First-principles data

Sb4Te2SeS3 (Pmc21) | r²SCAN+rVV10 | theoretical minimum direct band gap: 0.89 eV
VMo7(P2O7)8 (P-1) | r²SCAN+U | theoretical minimum direct band gap: 0.98 eV
Sr3Sn2O7 (Cmcm) | HSE06 hybrid DFT | theoretical minimum direct band gap: 4.21 eV
Na2HfCl6 (R-3) | HSE06+D3 | theoretical minimum direct band gap: 5.54 eV | theoretical fundamental gap including spin–orbit effects: 5.42 eV | mass density: 3.26 g/cm3 | decomposition energy (negative if stable): 9 meV/atom
perovskite BiInO3 (Pna21) | HSE06 hybrid DFT | theoretical minimum direct band gap: 4.29 eV
Lu2MgS4 (Fd-3m) | HSE06 hybrid DFT | theoretical minimum direct band gap: 2.88 eV | theoretical fundamental gap including spin–orbit effects: 2.83 eV
SrZrSe3 (Pnma) | HSEsol | theoretical minimum direct band gap: 0.62 eV | theoretical fundamental gap including spin–orbit effects: 0.56 eV | mass density: 5.50 g/cm3 | decomposition energy (negative if stable): 8 meV/atom
Sr2HoBiO6 (P21/c) | HSE06 hybrid DFT (remark: 4f levels left out) | theoretical minimum direct band gap: 4.01 eV
ZnTiN2 (R-3m) | HSE06 hybrid DFT | theoretical minimum direct band gap: 2.30 eV
In3AsSe6 (P-1) | HSE06+D3 | theoretical minimum direct band gap: 1.36 eV | theoretical fundamental gap including spin–orbit effects: 0.98 eV | mass density: 6.06 g/cm3 | decomposition energy (negative if stable): 11 meV/atom
distorted-rutile NbO2 (I41/a) | r2SCAN meta-GGA | theoretical minimum direct band gap: 0.80 eV
LaCd3As3 (P63/mmc), nonmagnetic calculation | r2SCAN meta-GGA | theoretical minimum direct band gap: 0.61 eV
BaSBr (P21/c) | HSE06 hybrid DFT | theoretical minimum direct band gap: 3.16 eV
Al4Se3 (Pnnm) | HSE06 hybrid DFT | theoretical minimum direct band gap: 0.66 eV | theoretical fundamental gap including spin–orbit effects: 0.65 eV
V6O11 (P-1) | HSE06 hybrid DFT | theoretical minimum direct band gap: 1.25 eV | mass density: 4.69 g/cm3 | decomposition energy (negative if stable): 21 meV/atom
Cu2SiTe2Se (Cmc21) | HSE06 hybrid DFT | theoretical minimum direct band gap: 1.20 eV | theoretical fundamental gap including spin–orbit effects: 0.95 eV
Bi3InO6 (P-1), nonmagnetic calculation | r²SCANh | theoretical minimum direct band gap: 3.30 eV | mass density: 8.36 g/cm3
MgSiF6 (R-3) | r²SCAN+rVV10 | theoretical minimum direct band gap: 9.07 eV
NaYI4 (P2/c) | HSE06 hybrid DFT | theoretical minimum direct band gap: 4.13 eV
CaCuF5 (C2/c) | r2SCAN meta-GGA | theoretical minimum direct band gap: 1.42 eV
Nd2W3O12 (C2/c) | HSE06 hybrid DFT (remark: 4f levels left out) | theoretical minimum direct band gap: 5.36 eV | theoretical fundamental gap including spin–orbit effects: 5.23 eV
GaAlO3 (Pna21) | HSE06 hybrid DFT | theoretical minimum direct band gap: 5.48 eV | theoretical fundamental gap including spin–orbit effects: 5.48 eV | mass density: 5.01 g/cm3 | decomposition energy (negative if stable): 30 meV/atom [measured: GaAlO3 (alloy, R-3c): band gap 6.45 eV (film, XPS energy-loss onset)]
Dy3Au3Bi4 (I-43d) | HSE06 hybrid DFT (remark: 4f levels left out) | theoretical minimum direct band gap: 0.87 eV
RbK2SmV2O8 (P-3m1) | HSE06 hybrid DFT (remark: 4f levels left out) | theoretical minimum direct band gap: 5.09 eV